Simulation summary

DFT-PBE run on CsCl-type GdCu (remark: without LO-TO splitting) finished: highest optical phonon frequency at Γ = 124 1/cm
rSCAN run on Cd₅SSe₄ (R3m, no. 160), +3% biaxial strain in the (001) plane, other dimensions held finished: hole conductivity effective mass (directional harmonic mean) = 0.275 m₀, strain energy E_s = 17.95 meV/atom, mean in-plane stress σ_∥ (positive = tensile) = 3.206 GPa
PET-OMAD-S (machine-learned potential) run on YAlN₂ (R3m, no. 160) finished: shear modulus (VRH average) = 40.91 GPa, Hill-averaged Young's modulus = 111.3 GPa, elastic modulus C11 = 198.3 GPa, elastic modulus C12 = 82.02 GPa, elastic modulus C13 = 91.40 GPa, elastic modulus C33 = 287.4 GPa
DFT-PBEsol run on MnFePd3Ni3 (P-4m2), +1% uniaxial strain along [110], other dimensions held finished: magnetic moment = 1.2 μ_B/atom
DFT-r2SCAN run on bcc Ni (remark: doubtful: the cell is unstable against strain in DFT) finished: elastic modulus C11 = 153.0 GPa, elastic modulus C12 = 242.6 GPa, elastic modulus C44 = 171.2 GPa
mBJ run on enargite-type Cu₃PSe₄, +0.5% biaxial strain in the (100) plane finished: calculated band-gap energy = 0.6 eV [experimental value: Cu3PSe4 (Pmn21): optical gap = 1.4 eV (at room temperature, by diffuse reflectance, on a powder)]
DFT-PBE run on Nb4CoP (P4/mcc) finished: formation energy per atom = -0.4 eV atom⁻¹
r2SCAN+D3(BJ) run on Mo₂SSe₃ (Imm2, no. 44), +2% biaxial strain in the (010) plane, other dimensions held finished: hole conductivity effective mass (directional harmonic mean) = 0.785 m₀
PBE0@PBE run on berlinite (AlPO4) (P3121), +1.6% biaxial strain in the (0001) plane, other dimensions held finished: calculated band-gap energy = 8.3 eV [experimental value: unstrained AlPO4 (phase not stated): optical gap = 8.1 eV]
DFT-PBEsol run on PbCdZrTe₄ (R3m, no. 160) finished: mean atomic volume = 30 Å^3/atom
DFT-PBE run on Cd₂SSe (P3m1, no. 156), +1% uniaxial strain along [0001] (remark: without LO-TO splitting) finished: highest optical phonon frequency at Γ = 245 1/cm
DFT-PBE run on Sr2MgReS6 (I4/m) finished: formation energy per atom = -1.0 eV atom⁻¹
vdW-DF run on tetragonal SnO, -2% biaxial strain in the (001) plane (remark: doubtful: it relaxed to a cell whose proportions differ from the given one's by over 8%) finished: strain energy E_s = 6.904 meV/atom, mean in-plane stress σ_∥ (positive = tensile) = -2.716 GPa
DFT (LDA) run on Ti₃Hf₃C₄Si₂ (P3m1, no. 156) (remark: doubtful: it includes the strain energy of another functional's geometry) finished: formation energy per atom = -0.9 eV atom⁻¹
DFT-r2SCAN run on W₃MoSe₈ (Imm2, no. 44) finished: hole conductivity effective mass (directional harmonic mean) = 0.878 m₀
PBE+D3(BJ) run on α-LiAlO₂, +1% uniaxial strain along [0001] (remark: without LO-TO splitting) finished: highest optical phonon frequency at Γ = 734 1/cm